Computed values

With MACE-MPA-0 (machine-learned potential), we obtain for NbTa₂N₃ in No. 155 (remark: without LO-TO splitting) a top optical phonon of 527 cm⁻¹.

Calculations on Cu₂AgSb in No. 187 with PET-OMat-S (machine-learned potential) (remark: without LO-TO splitting) yield a top optical phonon of 226 cm⁻¹.

Calculations on zinc(II) oxide in No. 216 ((001) biaxial strain, ε = -1.2%) with Tersoff (force field) (remark: without LO-TO splitting) yield a top optical phonon of 727 cm⁻¹. As measured, unstrained ZnO (P63mc) has a highest zone-centre phonon of 551.7 cm⁻¹ (single crystal, 10 K, inelastic neutron scattering).

With PET-MAD-S 1.6+D3(BJ) (machine-learned potential), we obtain for Mg3Sb2 in P-3m1 (-1% uniaxial strain along [11-20]) (remark: without LO-TO splitting) a top optical phonon of 255 cm⁻¹.

Calculations on AlB2-type scandium diboride (at 3 gigapascals) with GGA-PBE (remark: without LO-TO splitting) yield a top optical phonon of 766 cm⁻¹.

With GGA-PBEsol, we obtain for ordered Sc₀.₅In₀.₅N in No. 123 ((001) plane strained biaxially by -3%, remaining dimensions unchanged) (remark: without LO-TO splitting) a top optical phonon of 516 cm⁻¹.

With PET-OMat-S (machine-learned potential), we obtain for ordered AlP₀.₂₅As₀.₇₅ in No. 160 (remark: without LO-TO splitting) a top optical phonon of 427 cm⁻¹.

Calculations on delafossite CuRhO2 in R-3m with MACE-MPA-0 (machine-learned potential) (remark: without LO-TO splitting) yield a top optical phonon of 567 cm⁻¹.